Computed values

Within the learned potential PET-MAD, at its own relaxed structure and not DFT's, silver(I) selenite (Ag2SeO3) in P-1, #2 is found to have a volume in a learned potential, at its own relaxed structure of 15.13 Å³ per atom, a formation energy in a learned potential, at its own relaxed structures of -0.533 eV per atom and an energy above rivals in a learned potential, at its own relaxed structures of 24 meV per atom. Experimentally, Ag2SeO3 (P21/c) has a volume of 14.53 Å³/atom (diffraction) and a formation enthalpy of -365.2 kJ/mol (compiled table of standard thermodynamic values).

Within r²SCAN+rVV10, RuAu3P3 in Pmn21, #31 is found to have a density of 11.38 g/cm³, an energy above competing phases of 194 meV/atom, a cohesive energy of 4.27 eV/atom and a states at Fermi level of 0.33 per eV per atom.

lithium alanate (LiAlH4) in P21/c, #14 was studied in r²SCAN0, where its calculated band gap equals 5.85 eV.

A (22-1)-oriented surface of SiB5C in Cm, #8 was studied in r2SCAN meta-GGA (remark: may be polar), where its surface energy equals 2.62 J/m².

Within r²SCAN+rVV10, PtSi2P4 in Pca21, #29 is found to have a density of 4.77 g/cm³, an energy above competing phases of 127 meV/atom and a cohesive energy of 4.59 eV/atom.

Within PBEsol+DMFT at 600 K with a fixed double counting, paramagnetic, TiMnGe in P-62m, #189 (double counting: fixed, bands: pbesol, kelvin: 600) is found to have a paramagnet's gap by DMFT of 0.0 eV, a lasting local moment by DMFT of 2.12 μB and an instantaneous local moment by DMFT of 2.78 μB.

PtGaAlO5 in P2/c, #13 was studied in r2SCAN meta-GGA, where its calculated least direct gap equals 1.66 eV.

Within r²SCAN+rVV10, Y2Co2Se5 in Cm, #8 is found to have a volume of 25.0 Å³ per atom.

Within r2SCAN meta-GGA, LaLu2N3 in P63/mmc, #194 is found to have a formation energy of -1.83 eV per atom.

PbYbSnTe3 in P3m1, #156 was studied in r²SCAN+rVV10, where its magnetic moment equals 0.00 μB per atom.

Ba5(BO3)3Br in C2221 was studied in r2SCAN meta-GGA, where its magnetic moment equals 0.00 μB per atom.

Li2Ni5MnO8 in P42/mmc, #131 was studied in r²SCAN+U, where its shear modulus equals 96 GPa and its Young's modulus equals 244 GPa.